DFT results

We ran r2SCAN-L on TaMo2Ni (space group R-3m) and found that its density of states within about 0.2 eV of the Fermi level is 0.949 states/eV per atom and its mean Fermi velocity is 3.801 10⁵ m/s.
We ran PET-OMat-S (machine-learned potential) on PtCo4Al5 (space group P4/m) (remark: without LO-TO splitting) and found that its highest zone-center phonon frequency is 389 cm-1.
We ran DFT-PBEsol on HfGeO4 (space group I-4m2) and found that its volume is 12 Å³/atom. Measurements on HfGeO4 (I41/a) find a volume of 10.34 Å³/atom (diffraction).
We ran AM05 on Sc2InN (space group R-3m) (+2% axial strain along [0001] at fixed cross-section) and found that its density of states within about 0.2 eV of the Fermi level is 0.535 states/eV per atom and its mean Fermi velocity is 4.401 10⁵ m/s.
We ran MACE-MPA-0 (machine-learned potential) on YMnTiSn2 (space group I-4m2) and found that its elastic constant C44 is 33.39 GPa and its Poisson's ratio (Hill average) is 0.326.
When Zn2SnGeN4 (space group Pmn21) is calculated with DFT-PBEsol, the volume is 12 Å³/atom.
We ran DFT-PBEsol on Sc4NO3 (space group Pm-3m) and found that its bulk modulus is 201 GPa.
When LaGaO3 (space group Imma) is calculated with DFT-HSE06, the volume is 12 Å³/atom. Experimentally, LaGaO3 (Pnma) has a volume of 11.78 Å³/atom (diffraction).
When Ba3Sr2Nb4O15 (space group P3m1) is calculated with DD-PBE0, the theoretical band gap is 4.5 eV.
When Li3AgI4 (space group Amm2) is calculated with PET-OMat-S (machine-learned potential) (remark: without LO-TO splitting), the highest zone-center phonon frequency is 304 cm-1.
When FePt (space group R-3m) is calculated with DFT-r2SCAN, the formation energy is -0.2 eV/atom. Measurements on FePt (P4/mmm) find a formation enthalpy of -46 kJ/mol, or -0.2384 eV/atom (high-temperature direct synthesis calorimetry).
When Ni6Ga2Zn (space group C2/m) is calculated with HSEsol, the density of states within about 0.2 eV of the Fermi level is 0.448 states/eV per atom.